Computed values

Task: estimate the r2SCAN result for Sr3MoTe5 (space group Amm2) (remark: the magnetic order is undecided).
Answer: maximum local magnetic moment 1.46 μB, volume magnetization μ0M 0.00 T and abs((N_↑ − N_↓)/(N_↑ + N_↓)) at EF 0.00 %

Q: What does r2SCAN give for BaMoS3 (space group Pnma, No. 62)?
A: The maximum local magnetic moment is 1.05 μB, the volume magnetization μ0M is 0.14 T, the abs((N_↑ − N_↓)/(N_↑ + N_↓)) at EF is 75 % and the energy by which FM order is favored over the best competing order is 8 meV per magnetic atom.

Q: What does r2SCAN+U give for orthorhombic GdTiO3?
A: The maximum local magnetic moment is 6.83 μB, the volume magnetization μ0M is 1.18 T and the energy by which FM order is favored over the best competing order is -25 meV per magnetic atom.
In experiments on it, the saturation moment per atom is 1.216 μB (single crystal, 5 K, vibrating-sample magnetometry at 9 T).

Q: What does r2SCAN+rVV10 give for NiScSe (space group P2/m) (remark: the magnetic order is undecided)?
A: The maximum local magnetic moment is 0.86 μB, the volume magnetization μ0M is 0.09 T, the abs((N_↑ − N_↓)/(N_↑ + N_↓)) at EF is 30 % and the energy by which FM order is favored over the best competing order is 0.0 meV per magnetic atom.